Simulation summary

rhombohedral NiO3Si (R-3, no. 148), -1.5% [0001] uniaxial strain; GGA-PBEsol; largest spin moment on one atom 1.571 μB; energy relative to the unstrained cell 1.871 meV/atom; uniaxial stress, positive in tension -4.591 GPa
cubic Ba2FeLuO6 (Fm-3m, no. 225); r²SCAN-L (remark: not the ground state); largest spin moment on one atom 2.299 μB
hexagonal Gd2O3, under biaxial strain of -1.2% in the (10-10) plane; TASK; largest spin moment on one atom 6.743 μB
trigonal ordered CdMnSe0.5Te1.5 (P3m1, no. 156); PBEsol+SOC (remark: not the ground state); largest spin moment on one atom 4.347 μB; largest orbital moment on one atom, in size 0.022 μB
trigonal ordered Mg0.5Cd0.5Mn2Te3 (P3m1, no. 156); PBEsol+SOC (remark: not the ground state); largest spin moment on one atom 4.345 μB; largest orbital moment on one atom, in size 0.024 μB
rhombohedral F6SrV (R-3m, no. 166); WC; largest spin moment on one atom 0.938 μB
hexagonal MoSe4V (P-6m2, no. 187); SCAN; largest spin moment on one atom 1.089 μB
rhombohedral F6FeIn (R-3, no. 148); HSE (remark: not the ground state); largest spin moment on one atom 4.292 μB
rhombohedral N3V2Zr (R32, no. 155), with the lattice vectors of ZrNb2N3; HSE; largest spin moment on one atom 1.828 μB
rhombohedral F6MnSn (R-3, no. 148); r²SCAN (remark: not the ground state); largest spin moment on one atom 4.432 μB
trigonal BaF6FeZn (P312, no. 149); GGA-PBEsol; largest spin moment on one atom 3.518 μB
monoclinic AgAlMnTe3 (Cm, no. 8); r²SCAN+rVV10 (remark: not the ground state); largest spin moment on one atom 4.489 μB
BaCrF6 (R-3m); HSEsol; largest spin moment on one atom 2.005 μB
tetragonal MnO6SnSr2 (I4/m, no. 87), under biaxial strain of -2.4% in the (001) plane; GGA-PBEsol; largest spin moment on one atom 2.465 μB; energy relative to the unstrained cell 13.79 meV/atom; mean in-plane stress, positive in tension -7.931 GPa
triclinic Cl5CoFSn (P1, no. 1); HISS; largest spin moment on one atom 2.716 μB
FeScF6 (R-3); DFT-LDA; largest spin moment on one atom 4.139 μB
HfVSi2O7 (C2), at 3 GPa; BEEF-vdW; largest spin moment on one atom 2.636 μB
tetragonal F5Fr2Rh (P4/mmm, no. 123), under biaxial strain of -2% in the (001) plane; r²SCAN; largest spin moment on one atom 0.000 μB; energy relative to the unstrained cell 2.486 meV/atom; mean in-plane stress, positive in tension -0.886 GPa
hexagonal CrIr3Ni3V (P-6m2, no. 187); GGA-PBEsol (remark: doubtful: two programs disagree under PBEsol); largest spin moment on one atom 1.130 μB
triclinic HgMn3Te4 (P1, no. 1), uniaxial ε_[010] = +3%, ε_⊥ = 0; HSE; largest spin moment on one atom 4.500 μB
tetragonal AgBiCl8Cr2 (I422, no. 97); r²SCAN (remark: not the ground state; doubtful: two programs disagree under PBEsol); largest spin moment on one atom 3.561 μB
monoclinic Mg2O4V (C2/m, no. 12); GGA-PBEsol; largest spin moment on one atom 0.830 μB
tetragonal Cs2F5Mo (P4/mmm, no. 123), under biaxial strain of +1.5% in the (001) plane; DFT-LDA (remark: not the ground state); largest spin moment on one atom 2.523 μB
trigonal C5CrSi3Ti (P3m1, no. 156), under biaxial strain of -1% in the (0001) plane; HSE; largest spin moment on one atom 2.092 μB; energy relative to the unstrained cell 3.358 meV/atom; mean in-plane stress, positive in tension -4.925 GPa
rhombohedral F6FeFr (R-3m, no. 166); HSE (remark: doubtful: two programs disagree under PBEsol); largest spin moment on one atom 2.625 μB
CuV2O6 (P-1), +1% uniaxial strain along [001], other dimensions held; GGA-PBEsol; largest spin moment on one atom 0.564 μB; energy relative to the unstrained cell 0.440 meV/atom; uniaxial stress, positive in tension 1.115 GPa [experiment: unstrained CuV2O6 (triclinic, P-1): ordered moment 0.72 μB (for Cu, 0 K, powder neutron diffraction with NMR extrapolation)]
Cu2CoSiSe2Te2 (C2); r²SCAN (remark: not the ground state); largest spin moment on one atom 2.324 μB
Ag2MnZrSe4 (Fmm2); HISS; largest spin moment on one atom 4.610 μB
trigonal BaMnO6W (P312, no. 149), -2% [11-20] uniaxial strain; LAK; largest spin moment on one atom 2.877 μB
triclinic MnO4W (P-1, no. 2), with the lattice vectors of CuWO4; r²SCAN (remark: doubtful: two programs disagree under PBEsol); largest spin moment on one atom 4.173 μB [experiment: unstrained MnO4W (P2/c): ordered moment 4.42 μB (for Mn)]
cubic F6FeV (Fm-3m, no. 225); DFT-LDA (remark: not the ground state); largest spin moment on one atom 3.782 μB
cubic AlBa2O6Ru (Fm-3m, no. 225); r²SCAN+SOC (remark: not the ground state); largest spin moment on one atom 1.903 μB; largest orbital moment on one atom, in size 0.022 μB